Calculations on BaNb2Si4O14 (Cmm2) with r²SCAN yield a bulk modulus of 108 GPa.

Calculations on antifluorite dilithium sulfide with r²SCAN yield a bulk modulus of 42 GPa. As measured, Li2S (Fm-3m) has a bulk modulus of 52 GPa.

Calculations on Ni2AlSi3 (#115) with r²SCAN yield a bulk modulus of 166 GPa.

Calculations on TaV5Si2 (#115) with r²SCAN yield a bulk modulus of 203 GPa.

Calculations on domeykite (copper(I) arsenide) with r²SCAN yield a bulk modulus of 113 GPa.

Calculations on YBiSb2O8 (#13) with r²SCAN yield a bulk modulus of 69 GPa.

Calculations on indium sesquiselenide (#5) with r2SCAN+rVV10 yield a bulk modulus of 33 GPa. Experiment gives In2Se3 (beta' (monoclinic, layered), C2/m) a bulk modulus of 41.7 GPa (powder, synchrotron XRD in diamond anvil cell).

With r²SCAN, we obtain for monoclinic V6C5 (#12) a bulk modulus of 248 GPa.

With r²SCAN, we obtain for Ba3C4N2 (P21/c) a bulk modulus of 55 GPa.

With r²SCAN, we obtain for CdSn2TeO8 (#15) a bulk modulus of 164 GPa.

Calculations on ZrSnO4 (#65) with r²SCAN yield a bulk modulus of 209 GPa.

With r²SCAN, we obtain for MoZnGa3 (#166) a bulk modulus of 88 GPa.

Calculations on AgCuSb2Se4 (#2) with r²SCAN yield a bulk modulus of 34 GPa.

With r2SCAN+rVV10, we obtain for rubidium monogermanide (#218) a bulk modulus of 17 GPa.

Calculations on K2ZnTiSe4 (I-42m) with GGA-PBEsol yield a bulk modulus of 27 GPa.

With GGA-PBEsol, we obtain for NiPdP4 (#10) a bulk modulus of 156 GPa.

Calculations on TiVTc2 (#123) with r²SCAN yield a bulk modulus of 241 GPa.

With r²SCAN, we obtain for LiSiAsO5 (#150) a bulk modulus of 136 GPa.

With r²SCAN, we obtain for Li3SnSb3Te7 (R3) a bulk modulus of 27 GPa.

With r2SCAN+rVV10, we obtain for BiSbTe3 (P21/m) a bulk modulus of 29 GPa.

Calculations on Na3Li2SrNbNiAs4 (#1) with r²SCAN yield a bulk modulus of 44 GPa.

With r2SCAN+rVV10, we obtain for PaOs3B (#194) a bulk modulus of 282 GPa.

With r²SCAN, we obtain for Lu2ZnS4 (#166) a bulk modulus of 75 GPa.

With r2SCAN+rVV10, we obtain for LiCaSnCl5 (#1) a bulk modulus of 13 GPa.

With r2SCAN+U, we obtain for FeAuO2 (#92) a bulk modulus of 90 GPa.

Calculations on trimagnesium dinitride (#12) with r²SCAN yield a bulk modulus of 107 GPa.

With r²SCAN, we obtain for Cu2Ga3AsSe2S2 (I-4m2) a bulk modulus of 76 GPa.

Calculations on BeCo2O4 (#186) with r2SCAN+U+rVV10 yield a bulk modulus of 253 GPa.

With r²SCAN, we obtain for KNaCa2W2Re2O16 (#3) a bulk modulus of 49 GPa.

With r²SCAN, we obtain for CaTa3O6 (Immm) a bulk modulus of 204 GPa.

Calculations on Sr2Bi2CuTi3O12 (#5) with r²SCAN yield a bulk modulus of 107 GPa.

Calculations on Bi2SnS4 (#62) with r²SCAN yield a bulk modulus of 27 GPa.